Calculated properties

crystal & space group & system & theory & remark & result & experimental value \\
\hline
ordered Hf$_{0.75}$Ti$_{0.25}$S$_{2}$ & - & two-dimensional crystal & SCAN & - & calculated band gap 1.11 eV & - \\
ordered AlP$_{0.5}$As$_{0.5}$(100) & #31 & slab thickness = 5.9 Å & HSEsol & - & calculated smallest direct gap 0.986 eV & - \\
ScInSe3 & P3m1 & - & PET-OMat-S+D3(BJ) (machine-learned potential) & - & elastic constant C44 12.01 GPa & - \\
alpha-tin(001) & - & film thickness: 10.0 Å, termination: H & GGA-PBEsol & - & calculated band gap 0.40 eV & bulk Sn (α, Fd-3m): band gap 0.0 eV (300 K) \\
Sr$_{4}$Hf$_{2}$ZrNbO$_{12}$ & #139 & - & GGA-PBE & - & density 6.391 g/cm³; mean distance to the nearest neighbour 2.220 Å; lattice constant a 8.258 Å; lattice constant c 8.256 Å; mean distance from Nb to its 6 nearest neighbours 2.029 Å; mean distance from Zr to its 6 nearest neighbours 2.087 Å & - \\
IrCoSi$_{2}$(100) & #4 & slab thickness = 4.6 Å & PET-OMat-S (machine-learned potential) & - & surface energy 1.58 J/m² & - \\
Sc$_{2}$In & #194 & - & GGA-PBEsol & - & lattice constant a 4.988 Å; lattice constant c 6.195 Å; density 5.094 g/cm³; mean distance to the nearest neighbour 2.952 Å; shortest distance between two atoms 2.880 Å & a = 5.05, c = 6.3 Å (powder) \\
LuZrPtAu3 & Cm & - & GGA-PBEsol & doubtful: it includes the strain energy of another functional's geometry & energy of mixing from LuZrAu4 and LuZrPt4 in the C2/m structure -65.50 meV/atom & - \\
zinc sulfide & #136 & neutral interstitial H atom, 32-atom host supercell & GGA-PBEsol & - & net spin moment of the cell 1 μB; largest spin moment on one atom 0.203 μB & - \\
phosphorus & - & Sb at a substitutional site in a sheet, with 12.5% antimony and +0.8% equibiaxial strain in the sheet plane & r²SCAN & doubtful & electron affinity 3.85 eV & - \\
ordered WS$_{1.2}$Se$_{0.8}$ & #8 & two-dimensional crystal, 2 layers thick & PBE+D3(BJ) & doubtful & ionization potential 5.11 eV & - \\
pyrite platinum diphosphide & - & - & r²SCAN & - & calculated band gap 1.33 eV & - \\
IrCoGeSi & P21 & - & PET-OMat-S (machine-learned potential) & - & lowest optical phonon at the zone centre (negative if imaginary) 73.02 cm⁻¹ & - \\
TiMo$_{3}$CN(100) & #44 & slab thickness = 8.5 Å & LDA & doubtful: it includes the strain energy of another functional's geometry & surface energy 2.63 J/m² & - \\
Ga3PAs2 & Imm2 & (100) surface, 8.0 Å film & revPBE & - & ionization potential 4.96 eV & - \\
Mg$_{4}$SnSiO$_{8}$ & #10 & neutral vacant Mg site (5-fold site), 28-atom host supercell & RPBE & - & net spin moment of the cell 2 μB; largest spin moment on one atom 0.463 μB & - \\
Mo2SSe3 & C2/m & sheet, 2 layers & r²SCAN+rVV10 & - & electron affinity 3.95 eV & - \\
cesium hexachlorostannate(111) & #225 & slab thickness = 17.3 Å & PET-MAD-S 1.6 (machine-learned potential) & - & surface energy 0.09 J/m² & - \\
BaCaHfZrO$_{6}$ & #82 & - & LDA & doubtful: it includes the strain energy of another functional's geometry & energy of mixing from BaCaZr2O6 and BaCaHf2O6 in the I-42m structure 0.149 meV/atom & - \\
α-cobalt(10$\bar{1}$0) & #194 & slab thickness = 12.8 Å & GGA-PBEsol & - & mean distance to the nearest neighbour 2.418 Å; distance between the film's outermost nuclei 11.19 Å; shortest distance between two atoms 2.393 Å & - \\
ZrSn2S6 & C2/m & - & r²SCAN+D3(BJ) & - & lattice constant a 19.14 Å; lattice constant b 3.657 Å; lattice constant c 5.924 Å; density 4.175 g/cm³; mean distance to the nearest neighbour 2.559 Å; β of the conventional cell 91.17 ° & - \\
MgCdZn$_{8}$Se$_{10}$ & #6 & - & GGA-PBEsol & - & volume 23.2 Å³ per atom & - \\
Ba2TiMnO6 & Fm-3m & Pb substituting for Ba, 1 in 8 & WC & not the ground state; doubtful: it includes the strain energy of another functional's geometry & substitution energy 4.41 eV & - \\
Nb$_{3}$Sb & #131 & neutral Nb-on-Sb antisite, (001)-oriented, in-plane biaxial strain of -2.4%, supercell size 32 atoms & LDA & - & mean outward shift of the defect site's first shell of neighbours -0.014 Å; largest shift of a host atom 0.024 Å & - \\
tungsten & - & Nb at a substitutional site, sublattice concentration 1/32 & r²SCAN+SOC & - & density of states within about 0.4 eV of the Fermi level 0.380 states/eV per atom & - \\
cadmium chloride & #166 & - & PBE0@PBE & - & calculated band gap 5.49 eV & band gap 6.4 eV (single crystal, near-normal-incidence reflectance) \\
CoNiCu(010) & #44 & slab thickness = 5.3 Å & GGA-PBEsol & - & net moment 0.79 μB per atom & - \\
ordered WGe$_{0.5}$Si$_{1.5}$ & #39 & substitutional Al impurity at the Si site (next to 5 Si and 5 W), doped with 16.7% aluminum & r²SCAN+rVV10 & - & density of states within about 0.4 eV of the Fermi level 0.226 states/eV per atom & - \\
fcc ruthenium(110) & - & slab thickness = 5.4 Å & GGA-PBE & - & mean distance to the nearest neighbour 2.580 Å; distance between the film's outermost nuclei 3.704 Å; shortest distance between two atoms 2.580 Å & - \\
indium phosphide & - & substitutional S impurity at the P site, sublattice concentration 1/16 & PBE+D3(BJ) & doubtful: it includes the strain energy of another functional's geometry & substitution energy 0.04 eV & - \\
TaTiSi$_{2}$ & - & (010) slab, around 10 Å in thickness, indices relative to the ordered structure's axes, outermost Ta exchanged for V & GGA-PBEsol & - & net moment 0.26 μB per atom & - \\
tetragonal titanium hydride & - & neutral vacant Ti site, (001)-oriented, in-plane biaxial strain of +1.6%, supercell size 24 atoms & r²SCAN & doubtful: the average over energy may be far from the value at the Fermi level itself, and can even change the other way & density of states within about 0.4 eV of the Fermi level 0.289 states/eV per atom & - \\